Calculated properties

## TaMoS₂Se₂ (P3m1), selenium-site chlorine (Cl_{Se}) (next to 3 Mo), substituted fraction x = 1/8
PBE+D3(BJ) results
substitution energy: 0.35 eV

## Ru₂Ni₃PtAl₆ (Cm)
WC results
remark: doubtful: it includes the strain energy of another functional's geometry
energy of formation: -0.73 eV/atom

## Mg5Cd (C2/m), (010) surface, 9.5 Å film
PBE results
mean distance to the nearest neighbour: 3.075 Å
distance between the film's outermost nuclei: 7.803 Å
shortest distance between two atoms: 3.062 Å

## La₂O₂Se (lanthanum oxyselenide) (P-3m1), neutral selenium vacancy (V_{Se}), 30-atom cell, chemical potentials of the pure elements
MACE-MPA-0 (machine-learned potential) results
defect formation energy: 4.47 eV

## YNi₂Si₂ (100) (I4/mmm), d_slab = 6.0 Å
LDA results
work function: 4.34 eV

## Ba2Sr4PbSnO2 (P-4m2)
LDA (VWN) results
calculated band gap: 0.00 eV

## C15 ZrZn₂, neutral zinc antisite on the zirconium site (Zn_{Zr}), zinc-rich, 24 atoms/cell
PBEsol results
defect formation energy: -0.30 eV

## NbP₂ (niobium diphosphide) (C2/m), (100) surface, d_slab = 11.6 Å
PBEsol results
mean distance to the nearest neighbour: 2.404 Å
distance between the film's outermost nuclei: 10.04 Å
shortest distance between two atoms: 2.190 Å

## VNbO5 (P1)
PBE results
volume: 13.5 Å³/atom

## CuPt-ordered In₂SbAs (11-20) (R3m), d_slab = 9.1 Å
PBE+D3(BJ) results
remark: doubtful: it includes the strain energy of another functional's geometry
surface energy: 0.54 J/m2

## alpha-quartz silica (0001) (P3₂21), d_slab = 9.1 Å
HSE06 results
electron affinity: 4.06 eV
measured: SiO2 (phase not stated): electron affinity = 0.9 eV

## CaPtSi₃ (I4mm)
PBEsol results
density of states within about 0.4 eV of the Fermi level: 0.283 states/eV per atom

## beta-cobalt (111), d_slab = 16.0 Å
LDA results
remark: doubtful: it includes the strain energy of another functional's geometry
surface energy: 2.64 J/m2
measured: Co (Fm-3m): mean surface energy = 2.282 J/m² (high temperature, near melting point)

## HfWN2 (P-6)
LDA results
density of states within about 0.4 eV of the Fermi level: 0.160 states/eV per atom

## Ni₂GaSb (Pmn2₁)
PET-OMat-S (machine-learned potential) results
shear modulus (Hill average): 34.13 GPa
Young's modulus (Hill average): 91.77 GPa
Poisson's ratio (Hill average): 0.344
longitudinal speed of sound in a polycrystal: 4.157 km/s
transverse speed of sound in a polycrystal: 2.026 km/s
elastic Debye temperature: 272.2 K

## InGa₃Se₄ (Cm), nanosheet, N = 2 layers
PBE+D3(BJ) results
calculated band gap: 1.28 eV

## Sr₂H₃I (11-20) (P-3m1), d_slab = 8.5 Å
PBE results
distance between the film's outermost nuclei: 6.904 Å
shortest distance between two atoms: 2.354 Å

## SnSiGe₂ (P-4m2), germanium-site phosphorus (P_{Ge}), substituted fraction x = 1/16
SevenNet-0 (machine-learned potential) results
substitution energy: -0.15 eV

## Na₄LiF₅ (R-3m), neutral lithium antisite on the sodium site (Li_{Na}) (site 2 of 2), 30-atom cell, chemical potentials of the pure elements
SevenNet-0 (machine-learned potential) results
defect formation energy: -0.29 eV

## Hf₄PtCd, (100)-oriented slab, ~12 Å slab cut parallel to the {001} planes of the tetragonal parent structure
PBE results
density of states within about 0.2 eV of the Fermi level: 1.239 states/eV per atom

## Nb₆As₅P (C2)
r2SCAN+rVV10 results
calculated gap between filled and empty levels: 0.000 eV

## Ga2AlSb3 (I-4m2), (100) surface, 4.4 Å film
r²SCAN results
mean distance to the nearest neighbour: 2.609 Å
distance between the film's outermost nuclei: 2.806 Å
shortest distance between two atoms: 2.602 Å

## Janus PtSSe (P3m1), sheet, 4 layers
r²SCAN results
remark: doubtful
density of states within about 0.2 eV of the Fermi level: 0.121 states/eV per atom

## low-cristobalite AlPO4 (C2221)
MACE-MPA-0 (machine-learned potential) results
volume: 16.0 Å³/atom
measured: AlPO4 (P3121): volume = 12.86 Å³/atom (diffraction)